DFT results

Formula	Symmetry	Case	experiment	Theory	Result
cubic Y$_{3}$Ga$_{5}$O$_{12}$	Ia$\bar{3}$d, cubic	-	-	r2SCAN meta-GGA	donor level depth E$_{C}$ − E$_{D}$ (hydrogenic model) 38.55 meV; donor Bohr radius 14.8 Å; static dielectric constant for point-charge screening 12.5
tetragonal TlAl$_{2}$AsS$_{2}$	P$\bar{4}$m2, tetragonal	-	-	HSE06 hybrid DFT	computed min. direct gap 1.90 eV
monoclinic CdAl$_{2}$PoTe$_{3}$	Cm, monoclinic	(001) facet	-	r2SCAN+rVV10	semilocal ionization energy 4.89 eV; depth of the conduction band minimum below the vacuum level in semilocal DFT 3.28 eV
tetragonal SrZnSnS$_{4}$	I$\bar{4}$, tetragonal	-	-	r2SCAN meta-GGA	ΔE$_{f}$ -1.17 eV per atom
rhombohedral La$_{3}$SbS$_{3}$	R3c, rhombohedral	-	-	r2SCAN+rVV10	magnetic moment 0.00 μ_B/atom
NiAs-type PtBi	P63/mmc	-	-	r2SCAN meta-GGA	ΔE$_{f}$ -0.28 eV per atom
cadmium-doped CuGaSe$_{2}$ with a dopant concentration of 10^20.2 cm⁻³, annealed at 600 °C after growth at 950 °C, an anion share of 1, a copper share of 1 and a hydrogen partial pressure of 10^0 bar	-	-	-	our DFT code (r2SCAN)	acceptor ionization energy E$_{A}$ 0.0408 eV
orthorhombic IrPtSi	Pnma, orthorhombic	(001) facet	-	r2SCAN meta-GGA	surface energy per unit area 1.78 J m⁻²
orthorhombic K$_{5}$InO$_{4}$	Pmmn, orthorhombic	-	-	r2SCAN meta-GGA	mass per unit volume 2.95 g/cm³; atomization energy per atom 3.26 eV per atom
monoclinic WP$_{2}$	C2/m, monoclinic	-	volume = 14.60 Å³/atom (diffraction)	r2SCAN meta-GGA	cell volume per atom 14.7 Å3/atom
Ba2P7I	P21/m	-	-	an optimally tuned hybrid (PBE-based)	tuned SR EXX fraction 22.8 %; spatial spread of the Wannier orbital on which the hybrid functional is tuned 3.84 Å²
SmCdSn	Pnma	-	-	DFT (PBEsol)	cell volume per atom 25.0 Å3/atom
NbOCl3	P-421m	-	NbOCl3 (P42/mnm): formation enthalpy = -887 kJ/mol (298 K)	r2SCAN+rVV10	ΔE$_{f}$ -1.98 eV per atom
trigonal In$_{2}$Ti$_{5}$N$_{4}$	P$\bar{3}$m1, trigonal	-	-	r2SCAN meta-GGA	magnetic moment 0.00 μ_B/atom
Rb2B9C2N7	Amm2	(100) surface, against: water	-	r2SCAN meta-GGA	semilocal ionization energy 0.85 eV; depth of the conduction band minimum below the vacuum level in semilocal DFT -0.70 eV
hexagonal SrPt$_{2}$	P6/mmm, hexagonal	(10$\bar{1}$1) facet	-	DFT (PBE)	vacuum work function 4.14 eV
germanium grown at 900 °C under a hydrogen partial pressure of 10^−6 bar with gallium and tin concentrations of 10^19.92 and 10^20 cm⁻³ respectively	-	-	-	VASP (PBEsol)	common logarithm of the number of holes per cubic centimeter 19.92; acceptor ionization energy E$_{A}$ 0.00790 eV
tetragonal PdPb$_{2}$	I4/mcm, tetragonal	-	-	r2SCAN meta-GGA	mass per unit volume 12.15 g/cm³; signed distance to the hull of all other phases (positive above) 0 meV/atom; atomization energy per atom 3.45 eV per atom; N(E$_{F}$) 0.53 per eV per atom
ZrGaP	P4/nmm	-	-	r2SCAN+rVV10	ΔE$_{f}$ -0.86 eV per atom
trigonal ZnGeP$_{2}$S$_{6}$	P$\bar{3}$1c, trigonal	-	-	r2SCAN meta-GGA	magnetic moment 0.00 μ_B/atom
orthorhombic TlVO$_{3}$	Pbcm, orthorhombic	-	-	r2SCAN+rVV10	ΔE$_{f}$ -2.12 eV per atom
Al$_{11}$Ga$_{36}$In$_{1}$N$_{48}$ doped with oxygen and strained to +1.5%	-	-	-	VASP (PBEsol, Makov-Payne)	(+1/−1) charge transition level (CTL) depth -0.859 eV; optical ionisation energy -0.266 eV
cubic Sr$_{4}$P$_{6}$N$_{12}$S	I$\bar{4}$3m, cubic	-	-	r2SCAN meta-GGA	mass per unit volume 3.54 g/cm³; atomization energy per atom 4.95 eV per atom
CdI2-type ZrTe$_{2}$	-	-	-	r2SCAN+rVV10	cell volume per atom 30.9 Å3/atom
monoclinic CuZrTe$_{2}$	Pm, monoclinic	-	-	r2SCAN+rVV10	highest magnetic moment on any atom 0.45 Bohr magnetons; magnitude of the spin polarisation P at the Fermi energy 8 %
MoS$_{2}$ with 10^19.42 tantalum dopant atoms per cubic centimetre, synthesized at 1100 °C with the anion share set to 1	-	-	-	HSE06 with charged-cell correction	acceptor ionization energy E$_{A}$ 0.175 eV
ZnTe-based alloy (ZnSe fraction: 11%, dopant: Li, doping level: 10^17.3/cm³, growth temp.: 1000 °C, anion share: 0.8)	-	-	-	HSE (33% exact exchange) with PBEsol spin-orbit shift	acceptor ionization energy E$_{A}$ 0.0488 eV
VRhAs	P-62m	-	-	r2SCAN meta-GGA	ΔE$_{f}$ -0.59 eV per atom
InTiSBr5	Pc	-	-	r2SCAN+rVV10	ΔE$_{f}$ -1.17 eV per atom
MoAl12	Im-3	-	density = 3.28 g/cm³ (pycnometric)	r2SCAN meta-GGA	mass per unit volume 3.26 g/cm³; signed distance to the hull of all other phases (positive above) 15 meV/atom; atomization energy per atom 3.86 eV per atom; N(E$_{F}$) 0.27 per eV per atom
full-Heusler LuPd$_{2}$Sn	-	-	-	r2SCAN meta-GGA	magnetic moment 0.00 μ_B/atom
Mg2ZnO3	P-3m1	-	-	r2SCAN, from the elastic constants	v$_{L}$ (polycrystal) 8.12 km/s; polycrystalline shear wave velocity v$_{s}$ 4.68 km/s; Θ$_{D}$ (elastic) 727 K